Simulation summary

formula, symmetry, system, experiment, functional, remark, result
Pb3SnSe4, I4/mmm, "(100) surface, 15.2 Å film", -, r²SCAN+rVV10, doubtful, surface energy σ 0.31 J/m²
O₃SrTi, "P2₁/m, monoclinic", "(1 0 0) surface, 16.1 Å thick layer", "O3SrTi (perovskite, Pm-3m): electron affinity = 4.1 eV (single crystal)", HSE06, -, electron affinity 1.69 eV
BaRuY₃, -, "(001) thin film, around 13 Å in thickness, indices relative to the ordered structure's axes, outermost Ba exchanged for La", -, PBEsol, -, mean nearest-neighbor separation 2.884 angstrom; vertical distance between the top and bottom atoms 10.84 angstrom; dNN between a substituted site and the rest of the film 3.616 angstrom
Ni₆Sc₂Si, "C2/m, monoclinic", "(1 1 0) surface, 8.6 Å thick layer", -, r2SCAN, -, density of states within about 0.2 eV of the Fermi energy 0.675 states/eV per atom
BiIn₃Te₆, "P2₁/m, monoclinic", "free-standing 2D crystal, 2-layer", -, r²SCAN+D3(BJ), -, mean nearest-neighbor separation 2.861 angstrom; vertical distance between the top and bottom atoms 23.27 angstrom; average spacing between adjacent layers 12.48 angstrom
ScZr8, -, "(10-10) film, about 7 Å thick ({11-20} on the underlying hexagonal axes), with Ti for the outermost Zr", -, HSE06, -, density of states within about 0.2 eV of the Fermi energy 0.506 states/eV per atom; spin polarization near the Fermi level -8.44 %; maximum site-projected spin moment 1.539 μB
KLiZnTe2, C2/m, "(100) surface, 18.0 Å film", -, HSE06, -, calculated electronic band gap 2.40 eV
Ag₂GeK₂Se₄, "Fddd, orthorhombic", "(0 1 0) surface, 10.2 Å thick layer", -, PBEsol, -, surface energy σ 0.25 J/m²
Cu₄KS₃, "P4/mmm, tetragonal", "neutral S self-interstitial, 32-atom supercell", -, r²SCAN+D3(BJ), -, density of states within about 0.4 eV of the Fermi energy 0.430 states/eV per atom
CaGeZn, "P-62m, hexagonal", "(10-10) surface, 6.0 Å thick layer", -, HISS, -, calculated electronic band gap 0.00 eV
ordered Sn₀.₈₇₅Ge₀.₁₂₅O, "P4mm, tetragonal", "Sn-site Al (site 3 of 5), 1 of 14 replaced", -, r²SCAN+rVV10, -, substitutional energy -1.42 eV
In4Ga4Se7Te, Pm, "neutral O interstitial, 32-atom cell, from the pure elements", -, optB86b-vdW, doubtful: it includes the strain energy of another functional's geometry, E_form -2.24 eV
Al₂SeTe₂, "I4₁md, tetragonal", -, -, PBEsol, -, mean atomic volume 33.9 Å3/atom
FeAuSb4, P21/c, "(010) surface, 6.4 Å film", -, PBEsol, -, density of states within about 0.2 eV of the Fermi energy 0.744 states/eV per atom; spin polarization near the Fermi level -24.47 %; maximum site-projected spin moment 0.499 μB
As₃Ga₅NP, "Imm2, orthorhombic", "(0 1 0) surface, 7.6 Å thick layer", -, PBEsol, -, surface energy σ 0.65 J/m²
CoNi2Zn, P4/mmm, "(110) surface, 5.3 Å film", -, r2SCAN, -, density of states within about 0.2 eV of the Fermi energy 0.791 states/eV per atom; spin polarization near the Fermi level -63.60 %; maximum site-projected spin moment 2.136 μB
C₈MoSi₇, "I-4m2, tetragonal", "Si-site Sb (site 1 of 2), 1 of 14 replaced", -, optB88-vdW, doubtful: it includes the strain energy of another functional's geometry, substitutional energy 3.86 eV
Co₃IrSc₂, "R-3m, rhombohedral", -, -, PBEsol+SOC, -, density of states within about 0.4 eV of the Fermi energy 1.273 states/eV per atom
CdMg₃Te₆Zn₂, "Cm, monoclinic", -, -, r2SCAN, -, density ρ 4.647 g/cm^3; mean nearest-neighbor separation 2.725 angstrom; cell length a 23.46 angstrom; b 4.478 angstrom; lattice parameter c 7.358 angstrom; β (conventional cell) 90.03 degrees
Ta2Nb4As3P3, C2, "neutral P-on-Nb antisite (site 3 of 3), 36-atom cell", -, r2SCAN, -, average outward movement of the atoms coordinating the defect site -0.003 angstrom; maximum atomic displacement in the host lattice 0.109 angstrom
B₂Co₃Lu, "P6/mmm, hexagonal", "neutral interstitial H atom, 36-atom supercell, elemental reference states", -, optB88-vdW, doubtful: it includes the strain energy of another functional's geometry, E_form 0.19 eV
HfSi₂TaW₂, "Fmm2, orthorhombic", -, -, PBEsol, -, density of states within about 0.4 eV of the Fermi energy 0.664 states/eV per atom; Voigt–Reuss–Hill shear modulus 118.3 GPa; Young's modulus (Voigt–Reuss–Hill average) 303.5 GPa; VRH Poisson's ratio 0.282
Ag₄CdHgSe₂Si₂Te₆, "Cm, monoclinic", -, -, HSE06, -, formation energy from the elements -0.28 eV/atom
AlCaSi, "I4₁md, tetragonal", "(1 0 0) surface, 12.6 Å thick layer", -, LDA, doubtful: it includes the strain energy of another functional's geometry, surface energy σ 1.07 J/m²
Hf₃O₁₁Sr₄Ti, "Pm, monoclinic", -, -, r2SCAN, -, calculated electronic band gap 0.00 eV
Bi₅Ca₂In, "I4/mmm, tetragonal", "neutral Ca on the Bi site (next to 6 Bi, 4 Ca and 2 In), 32-atom supercell, elemental reference states", -, HSE06, doubtful: it includes the strain energy of another functional's geometry, E_form -0.82 eV
AsSeY, "Pnma, orthorhombic", "(0 1 0) surface, 7.7 Å thick layer", -, HSE06, -, IP 5.28 eV
CaPt2B2C, I4/mmm, "neutral Pt-on-B antisite, 30-atom cell", -, PBEsol, -, density of states within about 0.4 eV of the Fermi energy 0.253 states/eV per atom
As₂Ga₃In₃N₄, "P3m1, trigonal", "Ga-site Sn (site 2 of 3), 1 of 9 replaced", -, SevenNet-0 (machine-learned potential), -, substitutional energy 0.39 eV
Ca4PtAu, -, "(001) film, about 11 Å thick (on the ordered crystal's own axes), with Sr for the outermost Ca", -, HSE06, -, density of states within about 0.2 eV of the Fermi energy 0.520 states/eV per atom
RuSiZn₂, "P6₃/mmc, hexagonal", -, -, PET-OMat-S (machine-learned potential), -, Voigt–Reuss–Hill shear modulus 51.66 GPa; Young's modulus (Voigt–Reuss–Hill average) 137.1 GPa; c11 224.2 GPa; c12 158.2 GPa; c13 66.35 GPa; c33 188.6 GPa
MoNb₇, "P4/mmm, tetragonal", "neutral Mo on the Nb site (site 2 of 4), 32-atom supercell", -, r2SCAN, -, density of states within about 0.4 eV of the Fermi energy 1.195 states/eV per atom